First-principles data

Within PBE, VGeSi (F222, No. 22) is found to have a density of 6.078 g/cm³, a mean distance to the nearest neighbour of 2.523 Å, a lattice constant a of 4.686 Å, a lattice constant b of 8.282 Å, a lattice constant c of 8.541 Å and a mean distance from V to its 10 nearest neighbours of 2.656 Å.
PdAuCu₂Sn₄ (P2/m, No. 10) ((1+1) SL) was studied in PBEsol, where its density of states within about 0.4 eV of the Fermi level equals 0.361 states/eV per atom.
Be₄CuCd (F4̄3m, No. 216) was studied in SevenNet-0 (machine-learned potential), where its longitudinal speed of sound in a polycrystal equals 5.746 km/s, its transverse speed of sound in a polycrystal equals 2.566 km/s and its elastic Debye temperature equals 393.9 K.
A sheet of BiSbSe₃ (bilayer, 180° twist, Se on top of Se) was studied in PBEsol+D3 (remark: doubtful), where its electron affinity equals 5.04 eV.
In3AlAs4 (Cm) was studied in revPBE, where its volume equals 29.0 Å³/atom.
A sheet of WS₂ (tungsten disulfide) (bilayer, 0° twist, S atop S) was studied in PET-OMat-S+D3(BJ) (machine-learned potential), where its binding energy of the two layers equals 0.380 J/m².
YNbO4 (I-4m2) was studied in PBE, where its volume equals 14.9 Å³/atom. When YNbO4 (C2/c) is measured, the volume is 12.22 Å³/atom (diffraction).
NiSn (P6₃/mmc, No. 194) was studied in LAK, where its density of states within about 0.4 eV of the Fermi level equals 0.475 states/eV per atom.
Within LDA, FePtPdNi (Pmmm, No. 47) is found to have a net magnetic moment of 1.14 μB/atom.
Within PBE+D3(BJ), a sheet of SnS₂ (tin disulfide) (bilayer, 0° twist, S atop S) is found to have an ionization energy of 6.74 eV.
Within SevenNet-l3i5 (machine-learned potential), TiSnSe₄ (P222₁, No. 17) ((2+2) SL) is found to have a formation energy of -0.61 eV/atom.
Within Stillinger-Weber (force field), ordered Cd₀.₅Hg₀.₅S (P3m1, No. 156) ((2+2) SL) is found to have a volume of 25.0 Å³/atom.
Within PBE, FePt₂Cu (P4/mmm, No. 123) (remark: not the ground state) is found to have a formation energy of -0.18 eV/atom.
Within PET-OMat-S (machine-learned potential), Ni3SeS (R32) (2 + 2 superlattice) is found to have a formation energy of -0.31 eV/atom.
Within PBE+D3(BJ), a sheet of InS (two layers, turned 180°, S over In) is found to have a binding energy of the two layers of 0.285 J/m².
Within PBE, Ga2AlAs2Sb (Imm2) is found to have a lattice constant a of 4.179 Å, a lattice constant b of 4.185 Å, a lattice constant c of 17.68 Å, a density of 4.705 g/cm³, a mean distance to the nearest neighbour of 2.535 Å and a mean distance from Ga to its 4 nearest neighbours of 2.550 Å.